Computed values

[MN15-L] CIN in R3m: mh* (harmonic average over directions) = 1.975 m0
[r²SCAN] HgLaSbS in R3̄m, -3.6% biaxial strain in the (0001) plane: calculated smallest valence-to-conduction band gap at the same k-point = 0.205 eV
[r²SCAN] L12-ordered Pt₃Co, +2% biaxial strain in the (110) plane (remark: doubtful: the run may have ended in a false, metastable or unconverged electronic or spin state): total magnetic moment per atom = 0.8 Bohr magnetons per atom; vs experimental value: unstrained Co0.25Pt0.75 (Pm-3m): saturation moment per atom 0.61 μB
[r²SCAN] CoIrHfSc in F4̄3m, +2% biaxial strain in the (110) plane: density of states N(E) averaged over approximately EF ± 0.2 eV = 0.312 states/eV per atom, Fermi-surface average of vF = 5.010 10⁵ m/s, electron spin polarization in an energy window around EF = 68.08 %, largest on-site spin moment = 1.464 μB
[PET-OMat-S (machine-learned potential)] La5Cu4Al in P4/mmm: ΔEf = -0.2 eV per atom
[TM] SnPt₆Nb in P4/mmm: ΔEf = -0.5 eV per atom
[r²SCAN] CuPt₆Sb in I4/mmm: volume = 15 Å³/atom
[vdW-DF2] Mo₄ZrHfO₁₆ in C2: conduction-band effective mass = 1.69 m0
[PET-MAD-S 1.6 (machine-learned potential)] VAuS₂ in R3̄m: Hill-averaged shear modulus GH = 49.45 GPa, E_VRH = 126.5 GPa, C11 = 139.6 GPa, C12 = 44.10 GPa, C13 = 49.76 GPa, C33 = 372.7 GPa
[TASK] RuO4 in C2/c (remark: doubtful): mh* (harmonic average over directions) = 5.045 m0
[GGA-PBEsol] PtScNS in P4/mmm: volume = 14 Å³/atom
[r2SCAN+D4] C₃H₆N₈ in P1̄, +1% biaxial strain in the (001) plane: volume = 8 Å³/atom; vs experimental value: unstrained C3H6N8 (P-1): volume 8.57 Å³/atom (150 K, diffraction)
[MACE-MPA-0 (machine-learned potential)] ZrScP₂ in R3̄m: volume = 18 Å³/atom
[GGA-PBEsol] VNbO₄ in Pmn2₁: total magnetic moment per atom = 0.3 Bohr magnetons per atom
[HSEsol] Al₄Ni₂CoTi in P4/mmm: calculated bandgap energy = 0.0 eV
[rev-vdW-DF2] Pb2SnI6 in R-3m (remark: doubtful): mh* (harmonic average over directions) = 1.054 m0
[PET-MAD-S 1.6 (machine-learned potential)] InScY₆N₈ in P2/m, -1.5% biaxial strain in the (100) plane: volume = 14 Å³/atom
[PET-OMat-S (machine-learned potential)] SnCd₂Sr₃Ge in Imm2: incompressibility = 28 GPa
[PET-OMAD-S (machine-learned potential)] BeCd3S4 in I-42m: volume = 22 Å³/atom
[GGA-PBEsol] TlCuTe₂ in I4̄2d: ΔEf = -0.1 eV per atom; vs experimental value: TlCuTe2 (phase not stated): formation enthalpy -72.6 kJ/mol (298 K, EMF)
[LDA] ordered Cs₀.₇₅Rb₀.₂₅I in Im3̄m: ΔEf = -1.8 eV per atom
[PBEsol+DMFT] ordered Hf₀.₅Ti₀.₅Pd₃ in P4/mmm: largest long-lived d-shell local moment in the paramagnetic state = 0.329 μB, max. d-shell μ_inst = 1.614 μB, quasiparticle mass enhancement factor m*/mb = 1.273
[r2SCAN+D3(BJ)] H₂VO₃ in C2/c, spins ferromagnetic (remark: doubtful): unit-cell parameter b = 3.820 Å, mean NN distance = 1.217 Å
[r²SCAN] CrFe₂ZnO₆ in R3: total magnetic moment per atom = 0.6 Bohr magnetons per atom
[MACE-MPA-0 (machine-learned potential)] Al₄BaSe₇ in C2/c: ΔEf = -1.1 eV per atom
[GGA-PBEsol] AgLi2LaBi2 in P-3m1, on the lattice of NaLi2LaBi2: C11 = 68.80 GPa, C12 = 16.86 GPa, C13 = 18.00 GPa, C33 = 62.99 GPa, C44 = 10.34 GPa
[WC] GeSnTe2 in P4/mmm: spectral reflectance at 589 nm = 75.31 %, refractive index at 589 nm = 3.395, k (589 nm) = 5.974, refractive index at 193 nm = 1.481, k (193 nm) = 2.106
[r²SCAN] cubic inverse perovskite Ca₃GeO, at 2 GPa: volume = 20 Å³/atom; vs experimental value: Ca3GeO (Pm-3m) at ambient pressure: volume 21.14 Å³/atom (diffraction)
[PET-MAD-S 1.6 (machine-learned potential)] AlPt₂Ti in P4/mmm, -2% biaxial strain in the (001) plane: volume = 14 Å³/atom
[GGA-PBEsol] PbNbAs in P4/nmm: ΔEf = 0.2 eV per atom
[r²SCAN] MoCr₄Ta₅ in P4/mmm, on the lattice of Ta5W4Mo: density of states N(E) averaged over approximately EF ± 0.2 eV = 1.133 states/eV per atom
[GW (G₀W₀@HSE06)] AuNCO in Pm, on the lattice of AgNCO: onset of the high-absorption region (α ≥ 10/μm) = 1.999 eV, spectral reflectance at 589 nm = 31.33 %, refractive index at 589 nm = 3.396, k (589 nm) = 0.676, refractive index at 193 nm = 2.225, k (193 nm) = 1.942